{"formula": "Si₂H₈N₂", "sg": "P2₁/c", "xc": "r²SCAN+D3(BJ)", "mean atomic volume [Å^3/atom]": 10.1}
{"formula": "Ge₆SnTe₈", "sg": "R3̄", "xc": "rev-vdW-DF2", "mean atomic volume [Å^3/atom]": 30.2}
{"formula": "KAuS₂O₈", "sg": "P1̄", "xc": "MACE-MPA-0 (machine-learned potential)", "mean atomic volume [Å^3/atom]": 16.1, "lab value": "KAuS2O8 (C2/c): volume 13.87 Å³/atom (diffraction)"}
{"formula": "SrMnSn", "sg": "P4/nmm", "xc": "GAM", "mean atomic volume [Å^3/atom]": 29.7, "lab value": "volume 27.89 Å³/atom (diffraction)"}
{"formula": "ordered In₀.₅Al₀.₅P", "sg": "P4̄m2", "xc": "MACE-MPA-0 (machine-learned potential)", "mean atomic volume [Å^3/atom]": 23.5}
{"formula": "TiSe₃", "sg": "Cmcm", "case": "(010) biaxial strain, ε = +1.2%", "xc": "rev-vdW-DF2", "mean atomic volume [Å^3/atom]": 22.0}
{"formula": "Pd₂CuSn₄", "sg": "R3̄m", "case": "(112̄0) biaxial strain, ε = +1%", "xc": "r2SCAN", "mean atomic volume [Å^3/atom]": 20.9}
{"formula": "SrTiO3", "sg": "R-3c", "xc": "MS-B86bl", "mean atomic volume [Å^3/atom]": 12.3, "lab value": "SrTiO3 (Pm-3m): volume 11.91 Å³/atom (diffraction)"}
{"formula": "In₃BP₄", "sg": "Amm2", "xc": "PBEsol", "mean atomic volume [Å^3/atom]": 21.5}
{"formula": "Sn₃Hg₃Se₂Te₄", "sg": "C2/m", "case": "C2/m-type order, 50% pairs of dissimilar atoms", "xc": "r2SCAN", "mean atomic volume [Å^3/atom]": 29.1}
{"formula": "ordered Mg₀.₅Hg₀.₅S₀.₇₅Se₀.₂₅", "sg": "R3̄m", "xc": "r2SCAN", "mean atomic volume [Å^3/atom]": 20.1}
{"formula": "AgMgInTe₃", "sg": "Cm", "xc": "LDA", "mean atomic volume [Å^3/atom]": 32.3}